First-principles data

crystal; symmetry; system; method; result; measured
Th2Co9Ni8; R-3m, #166; -; r²SCAN; formation energy per atom -0.16 eV atom⁻¹; -
RbAgCuF5; C2/c, #15; -; r²SCAN+rVV10; "largest local moment 1.04 μ_B; volume magnetization μ0M 0.00 T; magnitude of the spin polarisation of the Fermi-level density of states 0.0 %; energetic preference for ferromagnetism over the lowest-lying alternative ordering -13 meV per magnetic atom"; -
Fe2O3; Pna2_1, #33; -; r²SCAN+U+rVV10; "largest local moment 3.89 μ_B; volume magnetization μ0M 0.00 T; energetic preference for ferromagnetism over the lowest-lying alternative ordering -240 meV per magnetic atom"; Fe2O3 (Pna21): ordered moment = 3.7 μB (nanostructure, for Fe, neutron powder diffraction at 200 K), saturation moment per atom = 0.09378 μB (nanostructure, 5 K, SQUID magnetometry)
BaZn3V2O8(OH)2; R-3m, #166; -; r²SCAN; average volume per atom 11.8 Å³ per atom; volume = 12.01 Å³/atom (293 K, diffraction)
Fe2P-type HfO2; -; compare: structure; LDA against the same structure; total energy in the local density approximation minus that of the lower structure in the attempt's report 94 meV atom⁻¹; -
BaSrNbMoO6; I-4, #82; -; r²SCAN+rVV10; magnetic moment 0.00 μ_B/atom; -
NaLuW2O8; P2, #3; -; HSE; calculated E_gap 4.88 eV; -
YRhSn; P-62m, #189; -; r²SCAN; average volume per atom 20.9 Å³ per atom; -